Simulation summary

formula & symmetry & case & functional & remark & cell volume per atom [Å^3/atom] & lab value \\
\hline
tantalum lithium sulfide TaLiS$_2$ & P6$_3$/mmc, No. 194 & - & r²SCAN & - & 18.7 & - \\
CaMg2PBi & P3m1 & +1.2% biaxial strain in the (11-20) plane & LAK & - & 26.5 & - \\
ordered NbW$_{0.5}$Mo$_{0.5}$S$_4$ & Cm, No. 8 & -1.5% [001] uniaxial strain & DFT-LDA & - & 17.4 & - \\
wurtzite CdTe & P63mc & -1.5% uniaxial strain along [0001] & GGA-PBE & - & 36.0 & unstrained CdTe (F-43m): volume = 34.01 Å³/atom (diffraction) \\
CoVSe4 & Cmmm & at 5 GPa & DFT-LDA & - & 17.4 & - \\
hafnium tungsten titanium carbide Hf$_2$WTi$_2$C$_5$ & R3m, No. 160 & - & GGA-PBEsol & - & 10.9 & - \\
Al$_2$AsGa$_2$N$_3$ & P3m1, No. 156 & +1% [11$\bar{2}$0] uniaxial strain & GGA-PBE & - & 13.7 & - \\
Mg2MoN2Cl & P-6m2 & - & DFT-LDA & - & 12.9 & - \\
Fe-Co-Au compound Fe$_2$Co$_3$Au$_3$ & Pmmm, No. 47 & - & GGA-PBE & - & 13.9 & - \\
Pt2GeSi & Pmc21 & -2% biaxial strain in the (001) plane & GGA-PBEsol & - & 15.3 & - \\
indium manganese fluoride InMnF$_4$ & P$\bar{4}$3m, No. 215 & - & GGA-PBE & not the ground state & 18.9 & - \\
high-temperature clinoenstatite (MgSiO3) & C2/c & +0.75% biaxial strain in the (001) plane & PET-OMat-S (machine-learned potential) & - & 11.3 & unstrained MgSiO3 (Pbca): volume = 10.43 Å³/atom (diffraction) \\